Calculated properties

crystal & space group & system & lab value & theory & remark & result \\
\hline
TiVHg & #107 & - & - & GGA-PBEsol & - & volume per atom 16 Å³ per atom \\
trigonal selenium & #154 & - & volume = 27.26 Å³/atom (diffraction) & optB86b-vdW & - & volume per atom 25 Å³ per atom \\
sulvanite-type copper tantalum selenide & - & -1.5% [111] uniaxial strain, lateral dimensions fixed & - & GGA-PBE & doubtful & uniaxial normal stress (compression negative) -0.914 GPa \\
Hf2Ti3C5 & R-3m & +1% biaxial strain in the (0001) plane & - & PET-MAD-S 1.6 (machine-learned potential) & - & volume per atom 11 Å³ per atom \\
β-quartz germanium dioxide & - & - & - & optB88-vdW & - & electron band mass 0.38 mₑ \\
VCoAg & Imm2 & -1.5% biaxial strain in the (001) plane & - & GGA-PBE & doubtful & d_max from Co to its first coordination shell 2.364 Å; perpendicular strain ε⊥ along the (001) normal 2.528 % \\
LiMg2Hg & #225 & using the LiMg2Tl cell parameters & - & WC & - & D(E) averaged from about 0.2 eV below to about 0.2 eV above EF 0.266 states/eV per atom; mean Fermi speed 11.00 10⁵ m/s \\
Ga2TeS & P-6m2 & - & - & PBE+D3(BJ) & - & volume per atom 26 Å³ per atom \\
W2NbGeSi5 & #8 & - & - & MACE-MPA-0 (machine-learned potential) & - & volume per atom 14 Å³ per atom \\
zirconium oxysulfide & #216 & - & - & MACE-MPA-0 (machine-learned potential) & without LO-TO splitting & highest-frequency Γ mode without LO–TO splitting 368 cm-1 \\
InGaAl2O6 & Cm & +4.5% biaxial strain in the (100) plane, other dimensions held & - & GGA-PBEsol & - & mean nearest-neighbour (NN) spacing 1.876 Å; shortest bond length from Al to its first coordination sphere 1.786 Å; d_max from Al to its first coordination shell 1.861 Å \\
Cu3In & #164 & - & - & GGA-PBEsol & - & crystal density 8.816 g/cc; mean nearest-neighbour (NN) spacing 2.558 Å; a-axis length 2.844 Å; lattice parameter c 8.212 Å; Cu-site bond length averaged over the 12 nearest neighbours 2.713 Å \\
platinum diselenide & - & two-dimensional crystal, uniaxial strain of +0.5% in the sheet plane, transverse to the shortest primitive vector & - & GGA-PBEsol & without LO-TO splitting & highest-frequency Γ mode without LO–TO splitting 230 cm-1 \\
In3Ga5Se6S2 & #156 & - & - & LDA & - & electron band mass 0.10 mₑ \\
FeB-type zirconium monogermanide & - & - & - & GGA-PBEsol & - & volume per atom 18 Å³ per atom \\
Sn5ZnO6 & #99 & - & - & r²SCAN+D3(BJ) & - & electron band mass 0.38 mₑ \\